DFT results

1. Ag5InAsO6 (P312), +1.5% biaxial strain in the (0001) plane, other dimensions held: PBEsol calculated E_g 0.0 eV
2. NaCl-type ZnSe: WC calculated E_g 0.0 eV; vs experiment: ZnSe (zincblende, F-43m): band gap 2.82 eV (0 K)
3. Y2Sc3N5 (No. 166), -3% [0001] uniaxial strain, lateral dimensions fixed: PBE calculated E_g 0.0 eV
4. β-Mg3As2 (No. 164), ε_biax = +2% in the (10-10) plane: HSE06@PBE (remark: doubtful: the step to a band edge, which was taken from another method's bands, may not hold here) calculated E_g 1.4 eV; vs experiment: unstrained Mg3As2 (cubic, Ia-3): band gap 2.6 eV
5. ordered Mg0.25Zn0.75O (No. 156): PBE calculated E_g 1.3 eV; vs experiment: Mg0.25Zn0.75O (alloy, wurtzite, P63mc): band gap 3.8 eV (film, 300 K, optical absorption)
6. YGe2NbO8 (No. 82): LDA calculated E_g 2.9 eV
7. Ca2SnS4 (Ama2), on the lattice of Sr2SnS4: PBEsol calculated E_g 2.2 eV; vs experiment: unstrained Ca2SnS4 (orthorhombic): band gap 2.32 eV
8. InTe (R3m): HSE06@PBE calculated E_g 0.7 eV; vs experiment: InTe (I4/mcm): band gap 0.22 eV (polycrystal, optical absorption)
9. Sb2S3, nanosheet: PBE calculated E_g 1.2 eV
10. fcc W: TPSS calculated E_g 0.0 eV; vs experiment: W (Im-3m): band gap 0 eV (a metal, no gap)
11. PbTiO3 (No. 160): GW (G0W0@LDA) calculated E_g 3.6 eV
12. W2In2PGe (Amm2): LDA calculated E_g 0.0 eV